Simulation summary

formula; space group; system; method; calculated energy gap [eV]; experiment
SrGa6; Pm-3m, #221; lattice parameters set to KGa6 values; vdW-DF2; 0.00; -
Ag2BiSbO4; C2, #5; -; GW (G0W0@HSE06); 2.27; -
Rb2TeCl4Br2; I4/mmm, #139; -; RS-DDH; 3.88; -
InGeP; P3m1, #156; (0001) plane strained biaxially by +0.75%; HSE06; 0.65; -
Li2AlGaSSe3; P1, #1; -; HSE06; 3.82; -
Ge2SnSiO8; Imm2, #44; -; r2SCAN; 2.60; -
Mg2GdAg; I4/mmm, #139; -; PBEsol+U+SOC; 0.00; -
GdY2Ag3In3; Amm2; +0.5% biaxial strain in the (001) plane; PBEsol; 0.00; -
Mg3Cd3S4Se2; P3m1; on the lattice of Mg3Zn3S4Se2; r²SCAN0; 3.70; -
MgZn2Te3; Cc, #9; -; HSE06; 2.48; -
Ni4Au3; I4/mmm, #139; -; PBEsol+DMFT; 0.00; -
MgIn2Se4; I422, #97; at p = 4 GPa; M11; 5.41; -
Sr2VInAl2S8; P-42m, #111; -; r²SCAN+rVV10; 1.09; -
YNiPb2; Cmcm; -; PBEsol; 0.00; -
XeC2O4F2; C2/m; at 3 GPa; DD-RSH-CAM; 7.41; -
rutile MgF2; -; (001) in-plane biaxial strain of -3%, no out-of-plane cell relaxation; HSE06@PBE; 9.84; unstrained MgF2 (P42/mnm): band gap 12.4 eV (reflectance)
SrZrO3; Cmcm, #63; [100]–[001] shear strain: +3.6%; PBEsol; 3.50; -
La3Cu3Sb4; I-43d, #220; (110) plane strained biaxially by -0.75%; HSE06; 0.52; -
36H-SiC; -; (0001) plane strained biaxially by -0.75%; HSE06; 2.69; unstrained SiC (8-layer polytype, P63mc): band gap 2.8 eV (optical)
CTe2; P42/mnm; at 3 GPa; vdW-DF2; 0.48; -
pyrite-type SiO2; Pa-3, #205; -; ωB97X; 12.10; SiO2 (quartz, P3121): band gap 9.0 eV (approximate)
Al2Te3; Imm2, #44; -; r2SCAN; 1.41; Al2Te3 (phase not stated): band gap 2.4 eV
CrCo2PdN; P4/mmm, #123; -; HSE03; 0.00; -
Sn3SeTe2; I4/mmm, #139; -; r2SCAN; 0.00; -